CuGeF₆ (P1̄, no. 2); r2SCAN meta-GGA; maximum site-projected spin moment: 0.811 Bohr magnetons
Cd₃SbI₃ (Pm, no. 6); DFT (PBEsol); GH: 5.10 GPa; aggregate Young's modulus Y (VRH): 13.48 GPa; ν_VRH: 0.321; longitudinal acoustic velocity (polycrystalline average): 1.974 km s⁻¹; polycrystalline shear wave velocity: 1.014 km s⁻¹
La₃Ni₄Ga₂ (C2/m, no. 12), -0.8% (100) biaxial strain; MACE-MPA-0 (machine-learned potential); atomic volume: 19.7 Å3/atom; vs experiment: unstrained La3Ni4Ga2 (C2/m): volume = 19.89 Å³/atom (diffraction)
CaAu₅Ge₂ (Immm, no. 71); rev-vdW-DF2; density of electronic states g(E) within roughly 0.2 eV on either side of the Fermi level: 0.323 states/eV per atom
Ni₃Au₆Sn₂Bi (P3m1, no. 156); DFT (PBEsol); heat of formation: 0.03 eV per atom
InFeIr₂ (Fm3̄m, no. 225); HSE06 hybrid DFT; density of electronic states g(E) within roughly 0.2 eV on either side of the Fermi level: 0.309 states/eV per atom; spin polarisation in the vicinity of the Fermi level: 33.22 %; maximum site-projected spin moment: 3.646 Bohr magnetons
Y2Fe2In (Cmmm), -1.6% biaxial strain in the (010) plane; r2SCAN meta-GGA; a: 3.638 Å; lattice constant b: 13.76 Å; unit cell dimension c: 4.073 Å; mass per unit volume: 6.584 g/cm³; ⟨dNN⟩: 2.577 Å; shortest Fe–neighbor distance in the first coordination shell: 2.083 Å
Zr4TiN5 (R-3m); PET-OMat-S (machine-learned potential); atomic volume: 11.6 Å3/atom
LaFAt₂ (R3m, no. 160); vdW-DF2; c13: 7.04 GPa; c33: 23.18 GPa; c44: 3.98 GPa; ν_VRH: 0.311
monoclinic CoGe (C2/m, no. 12); rVV10; heat of formation: -0.13 eV per atom
XeF₂ (I4/mmm, no. 139), +1.5% [001] uniaxial strain; rVV10; hole effective mass mh* harmonically averaged over directions: 1.415 m₀; strain energy: 0.678 meV atom⁻¹; uniaxial stress (+ tensile, − compressive): 0.699 GPa
Ba4AsI5 (Immm); r2SCAN meta-GGA (remark: doubtful); hole effective mass mh* harmonically averaged over directions: 2.884 m₀
CuRhAl₁₂ (R3̄, no. 148); TM; density of electronic states g(E) within roughly 0.4 eV on either side of the Fermi level: 0.367 states/eV per atom
Sn4C2TeSe (P-6m2); HSE12; density of electronic states g(E) within roughly 0.2 eV on either side of the Fermi level: 0.281 states/eV per atom
CsSrCaO6Br (R3); SevenNet-l3i5 (machine-learned potential); lowest optical phonon frequency at Γ (imaginary shown as negative): 61.75 cm⁻¹
Zr₃CP (Cmcm, no. 63); r²SCAN+SOC; density of electronic states g(E) within roughly 0.2 eV on either side of the Fermi level: 0.390 states/eV per atom
CaMgAuSi₂ (I4̄m2, no. 119); DFT (PBEsol); heat of formation: -0.52 eV per atom
WO3 (Pbcn), +3.6% uniaxial strain along [001]; HSE06 hybrid DFT; longest center-to-vertex distance in the W coordination polyhedron: 2.189 Å
Li₂Ga₂S₃Te (C2, no. 5); DFT (PBEsol); heat of formation: -0.91 eV per atom
Sc₄AsTeSeS (P2/m, no. 10); PET-OMAD-S (machine-learned potential); heat of formation: -1.62 eV per atom
C₆H₃I₃ (P2₁2₁2₁, no. 19), at 1.5 gigapascals; rVV10; atomic volume: 16.6 Å3/atom; vs experiment: C6H3I3 (P212121) at ambient pressure: volume = 18.62 Å³/atom (161 K, diffraction)
RbMg3CdP3 (Pmm2); DFT (PBEsol); atomic volume: 24.0 Å3/atom
Sc₄As₂Se₃ (C2/m, no. 12), +3% [010] uniaxial strain; SG4; strain energy: 5.444 meV atom⁻¹; uniaxial stress (+ tensile, − compressive): 2.675 GPa
SnW₂S₈ (P3̄m1, no. 164); vdW-DF; density of electronic states g(E) within roughly 0.4 eV on either side of the Fermi level: 0.513 states/eV per atom
C₅H₇N₁₁O₆ (P1̄, no. 2), at 2 gigapascals; r²SCAN+D3(BJ) (remark: doubtful); hole effective mass mh* harmonically averaged over directions: 9.009 m₀
Nb₂CoAl₄ (Cm, no. 8), ferromagnetic; DFT (PBEsol); heat of formation: -0.24 eV per atom
Ge₂S₃Se, atomically thin sheet, in the Sn₂S₃Se lattice; DFT (PBEsol); valence band maximum below the vacuum level: 6.48 eV
HfAg₄Zn (F4̄3m, no. 216); PET-OMat-S (machine-learned potential); longitudinal acoustic velocity (polycrystalline average): 3.679 km s⁻¹; polycrystalline shear wave velocity: 1.810 km s⁻¹; ΘD (elastic): 228.0 K
TiMnFePt (F4̄3m, no. 216), +0.75% (001) biaxial strain; DFT (PBEsol); mass per unit volume: 10.91 g/cm³; ⟨dNN⟩: 2.596 Å; shortest Pt–neighbor distance in the first coordination shell: 2.596 Å; longest center-to-vertex distance in the Pt coordination polyhedron: 2.596 Å; εzz (z normal to the (001) plane): -1.081 %
Ba₄Hf₃S₁₀ (I4/mmm, no. 139); DFT (PBEsol); hole effective mass mh* harmonically averaged over directions: 0.748 m₀
Mn₃FePdNi₃ (P4mm, no. 99); DFT (PBEsol); net spin moment: 2.03 Bohr magnetons per atom
Ag₂BiPO₆ (C2/m, no. 12); r2SCAN meta-GGA; atomic volume: 13.8 Å3/atom